Crystal & Space group & Case & Functional & Remark & Result & observed \\
\hline
AgIn$_2$PSe$_2$ & I$\bar{4}$m2, no. 119 & - & DFT-LDA & - & enthalpy of formation -0.30 eV/atom & - \\
ordered Sc$_{0.75}$Al$_{0.25}$N & C2/m, no. 12 & -0.75% (001) biaxial strain & B3LYP & - & theoretical band gap 1.77 eV & - \\
In2AlGaSe4 & P1 & +0.8% biaxial strain in the (001) plane & DFT (PBEsol) & doubtful & ε$_∞$ (isotropic average) 11.71; orientationally averaged refractive index in the long-wavelength limit 3.422 & - \\
ordered Rb$_{0.5}$Cs$_{0.5}$AgAuP & C2, no. 5 & - & r2SCAN meta-GGA & doubtful & average electron effective mass 0.24 m_e & - \\
MnCoAs$_4$ & P2/m, no. 10 & - & DFT (PBEsol) & - & magnetic moment 0.14 μ_B/atom & - \\
SrNiSi & P4/nmm, no. 129 & - & HSE06 hybrid DFT & - & frequency of the lowest Γ-point optical mode (negative values denote imaginary frequencies) 67.58 cm-1 & - \\
Tl$_3$NbSe$_4$ & I$\bar{4}$3m, no. 217 & - & r2SCAN-L & - & enthalpy of formation -0.71 eV/atom & - \\
ZrGa2-type TiAl$_2$ & - & - & HSE12s & - & V/N 15.6 Å³ per atom & volume 16.09 Å³/atom (diffraction) \\
Li$_5$AuO$_4$ & C2/m, no. 12 & - & AFQMC & - & atomisation energy per atom 3.930 eV/atom & - \\
YTlGeI6 & P312 & - & r2SCAN+SOC & - & enthalpy of formation -1.12 eV/atom & - \\
Zn3Al2O6 & R3m & - & RS-DDH & - & theoretical direct band gap 4.460 eV & - \\
Ni4BC & P4/mmm & on the lattice of Ag4BC & HSE06 hybrid DFT & - & theoretical band gap 0.00 eV & - \\
AuAl & Pnma & - & DFT (PBEsol) & - & enthalpy of formation -0.43 eV/atom & AuAl (β): formation enthalpy -77.4 kJ/mol \\
Cu$_3$AgIn & Cm, no. 8 & 10 GPa & r2SCAN meta-GGA & - & first-shell Cu bond distance (max.) 2.946 Å; (V − V$_0$)/V$_0$ -6.688 % & - \\
RuCo$_2$Ni$_2$ & R$\bar{3}$m, no. 166 & - & DFT (PBEsol) & - & magnetic moment 0.84 μ_B/atom & - \\
ordered MgSn$_{0.5}$Ge$_{0.5}$S$_3$ & R3, no. 146 & - & HSE06 hybrid DFT & - & theoretical direct band gap 2.268 eV; hole conductivity effective mass (directional harmonic mean) 0.708 m_e & - \\